Simulation summary

At the DFT-HSE06 level, Ba3La7Cr7Ti3O30 [P1] shows a computed band gap of 3.3 eV. At the DFT-HSE06 level, MoSe4Br [P-1] shows a computed band gap of 1.8 eV. According to DFT-r2SCAN, cubic Sr2CdWO6 has a computed band gap of 3.4 eV. According to DFT-r2SCAN, LaMg2Zn [Cmcm] has a computed band gap of 0.0 eV. At the DFT-r2SCAN level, La4NiGa [P21/m] shows a computed band gap of 0.0 eV. According to DFT-HSE06, SrFeIrO5 [P-1] has a computed band gap of 1.4 eV. According to DFT-HSE06, Ra3ZnGe2O8 [P-3m1] has a computed band gap of 4.7 eV. According to DFT-HSE06, BaP2O6 [P212121] has a computed band gap of 7.4 eV. According to r²SCAN+rVV10, CsK2BS3 [Pmmn] has a computed band gap of 2.9 eV. According to DFT-HSE06, CaMgPt2Ge2 [P-3m1] has a computed band gap of 0.0 eV. According to DFT-HSE06, Hg2TeBr3 [P21/c] has a computed band gap of 2.7 eV. Experimentally, Hg2TeBr3 (P21/c) has a band gap of 2.03 eV (optical absorption edge). At the DFT-r2SCAN level, Ba12IrAu6 [R-3] shows a computed band gap of 0.0 eV.